- MgNi2Ga (P4/mmm): r2SCAN+rVV10 formation energy -0.28 eV/atom
- NaAuS2 (P4/mbm): BEEF-vdW hole effective mass mh* harmonically averaged over directions 1.044 m0, elastic stiffness c11 35.02 GPa, elastic stiffness c12 29.17 GPa, elastic stiffness c13 12.02 GPa, elastic stiffness c33 114.5 GPa
- ordered SnS0.6Se0.4 (Immm): MACE-MPA-0 (machine-learned potential) formation energy -0.41 eV/atom
- W4Rh (R-3m): PBEsol bulk modulus 306 GPa
- ZrHf2CuN (P4/mmm): r2SCAN volumetric mass density 10.47 g/cm3, avg. NN distance rNN 2.360 Å, unit cell dimension a 4.348 Å, lattice constant c 4.412 Å, average distance from the Hf site to its 2 nearest neighbors 2.174 Å
- Ca2CdIn (P4/mmm): LAK (remark: doubtful: it includes the strain energy of another functional's geometry) formation energy -0.43 eV/atom
- Ga7P2As5 (R3m): HSE06 computed smallest direct gap 1.684 eV
- Ta2V3 (Fmmm), P = 8 GPa: r2SCAN minimum optical phonon frequency ω_min at the Γ point (imaginary modes negative) 59.01 cm^-1
- LaCo (Cmcm): r2SCAN near-Fermi-level density of states (DOS, window half-width ≈ 0.4 eV) 0.642 states/eV per atom, degree of spin polarisation around EF 10.00 %, largest local magnetic moment (spin contribution) 1.252 μ_B
- ordered In0.8Al0.2Sb (R3m): AM05 formation energy -0.08 eV/atom
- CsBrF2 (P63/mmc): r2SCAN V/N 31.1 Å3/atom
- CaAgSb (P63mc): PBEsol on HSE06 bands with spin–orbit coupling μn (directional avg., T = 300 K) 147.3 cm2/V·s, basal-plane component of the electron mobility tensor at 300 K 181.9 cm2/V·s, electron mobility μe in the c direction at 300 K 78.19 cm2/V·s, Tr(μh)/3 at T = 300 K 875.1 cm2/V·s, hole mobility within the (001) plane at 300 K 855.5 cm2/V·s, hole mobility along the c axis at 300 K 914.5 cm2/V·s [expt.: CaAgSb (Pnma): hole mobility 173 cm²/(V s) (polycrystal, 6e+19 carriers per cm³, 322 K, Hall mobility, van der Pauw Hall effect)]